DFT results

Within PBEsol, Na3H2At (I4/mmm) (+2% biaxial strain in the (001) plane) is found to have a low-frequency dielectric constant of 11.2. CaSnN2 (P4/nmm) was studied in r²SCAN (remark: doubtful: two programs disagree under PBEsol), where its low-frequency dielectric constant equals 51.4. Within r²SCAN+D3(BJ)-ATM, RbClF6 (R-3m) (on the lattice of RbBrF6) is found to have a low-frequency dielectric constant of 9.8. Within r²SCAN, K2NiF4-type barium orthostannate is found to have a low-frequency dielectric constant of 17.3. Within PBEsol, ScInN2 (R3m, No. 160) is found to have a low-frequency dielectric constant of 12.6. Within r²SCAN, HfTiRuPtSb2 (Cc, No. 9) (+2.4% uniaxial strain along [010], other dimensions held) (remark: doubtful) is found to have a low-frequency dielectric constant of 26.1. Within r²SCAN+D3(BJ), Ba2LaNbO6 (C2/m, No. 12) (+1% uniaxial strain along [010]) is found to have a low-frequency dielectric constant of 47.8. As measured, unstrained Ba2LaNbO6 (C2/m) has a static permittivity of 45 (Hakki-Coleman resonator). RbICl (P-1) was studied in PBEsol, where its low-frequency dielectric constant equals 8.2. CdGa4P4Se (R3m) was studied in r²SCAN, where its low-frequency dielectric constant equals 11.5. InBi3Ta4O16 (P1) was studied in r²SCAN, where its low-frequency dielectric constant equals 45.0. Within PBEsol, KPbIrH6 (P3m1, No. 156) is found to have a low-frequency dielectric constant of 22.3. Within r²SCAN+D3(BJ), Al3GaP2As2 (Amm2, No. 38) (-0.8% uniaxial strain along [100]) is found to have a low-frequency dielectric constant of 10.3. LiHS (Ama2) (on the lattice of LiHSe) was studied in r²SCAN, where its low-frequency dielectric constant equals 5.9. Within PBEsol, Lu3ScS3O4 (Amm2, No. 38) is found to have a low-frequency dielectric constant of 20.7. Within PBEsol, YCuSSe (Cmm2, No. 35) (remark: doubtful) is found to have a low-frequency dielectric constant of 21.6. ZnGaAlSeTe3 (P1, No. 1) was studied in PBEsol, where its low-frequency dielectric constant equals 11.8.